Calculated properties

According to HSE06 hybrid DFT, the BiInSe3(010) surface (Pnma) (4.1 Å film) has a computed minimum direct band gap of 2.479 eV.
At the r2SCAN meta-GGA level, Os on the Co site (Os(Co)) in Ca2CoN2Ni (Pmmm) (1 in 4) (remark: doubtful: the cells may be in different spin or electronic states, so their differences needn't come from the stated change) shows a lattice parameter along the a axis of 3.630 angstrom, a b lattice parameter of 3.524 angstrom, a c of 7.045 angstrom, a ⟨d_NN⟩ (dopant site, 2-fold coordination) of 1.852 angstrom and a change in average atomic volume of 3.429 %.
At the rev-vdW-DF2 level, the Nowotny–Juza lithium zinc arsenide(110) surface (16.6 Å film) shows a computed bandgap energy of 0.62 eV. Measurements on bulk LiZnAs (F-43m) find a band gap of 1.51 eV (300 K, optical absorption edge).
According to DFT (PBEsol), the Co5CuTi6(001) surface (Immm) (18.8 Å film) has a computed bandgap energy of 0.00 eV.